DFT results

BN (Fmm2) was studied in optB88-vdW, where its average volume per atom equals 9 A^3/atom. Experiment gives BN (F-43m) a volume of 5.91 Å³/atom (diffraction).
Within rev-vdW-DF2, a neutral Bi vacancy defect (4-fold site) in Lu2IrAgBi2 (No. 160) (24-atom cell, from the pure elements) (remark: doubtful: it includes the strain energy of another functional's geometry) is found to have an E_f of 2.9 eV.
Within PET-OMat-S (machine-learned potential), Ni3Fe4Pd2Co3 (No. 150) is found to have a bulk modulus B of 174 GPa.
Within r2SCAN, Nb4FeSi (P4/mcc) is found to have a DOS within ~0.4 eV of EF of 0.939 states/eV per atom.